Calculated properties

We ran r2SCAN+U on MnTaO4 (C2/m, monoclinic) and found that its average electron effective mass is 2.70 mₑ.
We ran DFT-r2SCAN on CaCrGe3 (P63/mmc) and found that its volume per atom is 19 A^3/atom.
When PdPt3Al4 (R3) is calculated with DFT-r2SCAN, the bulk modulus is 195 GPa.
We ran DFT-r2SCAN on WMn8Ru3 (P3m1) and found that its avg. Bader charge (W) is 0.26 e, its avg. Bader charge (Mn) is 0.17 e and its avg. Bader charge (Ru) is -0.54 e.
When Ca2CdP2 (Cmc21, orthorhombic) is calculated with r2SCAN shifted to the HSE06 gap, the calculated onset energy in excess of the band gap Eg is 0.23 eV, the photon energy at which the direct absorption coefficient reaches 10 μm⁻¹ is 2.70 eV, the linear absorption coefficient (direct transitions, 589 nm) is 0.079 per μm and the theoretical maximum power conversion efficiency of a 0.5 μm thick solar cell from direct absorption is 16.1 %.
We ran r2SCAN+rVV10 on C14H15NOS (Pc) and found that its C46 is 1.4 GPa.
We ran r2SCAN+U on YNMO (P21/c, monoclinic) and found that its effective mass of holes at 4° to the ab-plane normal is 1.5 mₑ, its effective mass of holes in the b direction is 2.5 mₑ and its m* of holes at 4° from the a-axis is 3.1 mₑ.
When K3ReH8 (I-42m, tetragonal) is calculated with DFT-r2SCAN, the electric field gradient Vzz at Re is 15.3 ×10²¹ V/m², the rhenium electric field gradient (EFG) asymmetry parameter is 0.00, the Re NQCC (absolute value) is 719 MHz and the highest Re NQR frequency is 216 MHz.
We ran DFT-HSE06 on PtGeTe4 (C2/m, monoclinic) and found that its calculated bandgap is 0.0 eV.
When Cs2P2Se6 (Immm, orthorhombic) is calculated with r2SCAN+rVV10 shifted to the HSE06 gap, the refractive index in the long-wavelength limit is 2.29, the high-frequency dielectric constant is 5.26, the refractive index at 589 nm is 2.64, the static electronic birefringence is 0.240, the birefringence value (Δn) at λ = 589 nm is 0.452 and the photon energy at which the direct absorption coefficient reaches 1 μm⁻¹ is 2.06 eV.
We ran DFT-r2SCAN on cubic Laves phase ZrNi2 and found that its volume per atom is 14 A^3/atom. Measurements on it find a volume of 13.78 Å³/atom (diffraction).
When Tc3Se4I (P21/c, monoclinic) is calculated with r2SCAN+rVV10, the electron DOS effective mass is 1.9 mₑ, the conduction band effective density of states Nc at room temperature is 6.5e+19 cm⁻³, the energy distance from the lowest conduction band to the next is 0.09 eV, the effective mass (holes) is 1.1 mₑ, the m*_DOS,h is 1.6 mₑ and the Nv at room temperature is 5.3e+19 cm⁻³.
We ran DFT-r2SCAN on La3In3Al (C2/m, monoclinic) and found that its magnetization M is 0.2 μB per atom.
We ran DFT-r2SCAN on RbScSiO4 (P21/m, monoclinic) and found that its electric field gradient Vzz at Rb is -8.07 ×10²¹ V/m², its rubidium electric field gradient (EFG) asymmetry parameter is 0.55, its Rb NQCC (absolute value) is 26.1 MHz, its highest Rb NQR frequency is 13.7 MHz, its electric field gradient Vzz at Sc is -3.59 ×10²¹ V/m² and its scandium electric field gradient (EFG) asymmetry parameter is 0.57.
We ran DFT-HSE06 on Na2MgTeS4 (Imma) and found that its calculated minimum direct energy gap is 1.71 eV, its calculated SOC-corrected band gap is 1.04 eV and its calculated direct gap Eg,dir with spin-orbit coupling included is 1.65 eV.
When Sr3SnSe4 (P4/mmm, tetragonal) is calculated with r2SCAN+rVV10, the dE_g/dP is -49.8 meV/GPa, the calculated hydrostatic deformation potential of the gap (dE_g/dlnV) is 2.42 eV, the calculated derivative of the smallest direct gap with respect to ln V is 2.37 eV and the bulk modulus is 48.6 GPa.